First-principles data

formula, space group, functional, atomic volume [Å³/atom], experiment
Y2CoRu3, R-3m, r2SCAN meta-GGA, 17, -
SrEuZn2O2S2, P3m1, r2SCAN meta-GGA, 19, -
FeCu2Al3, P4/mmm, r2SCAN meta-GGA, 12, -
CsLi7(P2O7)2, P-1, r2SCAN meta-GGA, 12, "volume 12.04 Å³/atom (293 K, diffraction)"
Sc2AgGa9, P4/mmm, r2SCAN meta-GGA, 17, -
Tl2MnF5, P4/mmm, r2SCAN+U, 19, -
bcc thorium, -, r2SCAN meta-GGA, 32, volume 34.71 Å³/atom (diffraction)
Pd3AuP8, R-3, r2SCAN meta-GGA, 16, -
C18H34MnN4O14, P-1, r2SCAN+rVV10, 9, -
Y2Mg3Cu, P6_3/mmc, r2SCAN meta-GGA, 23, -
Hf2Pt3Au, P4mm, r2SCAN meta-GGA, 17, -
CaZn2GaAl, I-4m2, r2SCAN meta-GGA, 19, -
TaNi4Rh, F-43m, r2SCAN meta-GGA, 12, -
C24H28Nd2O26, P-1, r2SCAN+rVV10, 9, -
CsK5F6, C2/m, r2SCAN meta-GGA, 20, -
PbMgCdBr6, P-31c, r2SCAN+rVV10, 30, -
YbMn2, Ama2, r2SCAN meta-GGA, 20, -
TiVCAs, P-3m1, r2SCAN meta-GGA, 12, -
manganese sulfate, Pnma, r2SCAN+U, 12, MnSO4 (Cmcm): volume 12.09 Å³/atom (diffraction)
InGa3Al, C2/m, r2SCAN meta-GGA, 20, -
TlCuNpBr6, P-31c, r2SCAN+U+rVV10, 33, -
BaSn6Bi2, C2/m, r2SCAN+rVV10, 31, -
LaMgIrIn3, Pmma, r2SCAN meta-GGA, 23, -
Er2RhSi3, P6_3/mmc, r2SCAN meta-GGA, 18, volume 18.42 Å³/atom (diffraction)
Ti6MnIn2, P-62m, r2SCAN meta-GGA, 18, -
V3PdAg, I4mm, r2SCAN meta-GGA, 15, -
A-site-ordered perovskite Cu3Mn4ThO12, -, r2SCAN+U, 10, volume 9.96 Å³/atom (diffraction)
Ca2PdPt4Ge3, P-4m2, r2SCAN meta-GGA, 18, -
SrFe2Ge2, C2/m, r2SCAN meta-GGA, 19, -
Zr3Ni4Bi2Sb2, I-42m, r2SCAN meta-GGA, 21, -
Rb5InBr6, C2/m, r2SCAN+rVV10, 39, -
OsC3O3I2, C2/m, r2SCAN+rVV10, 21, -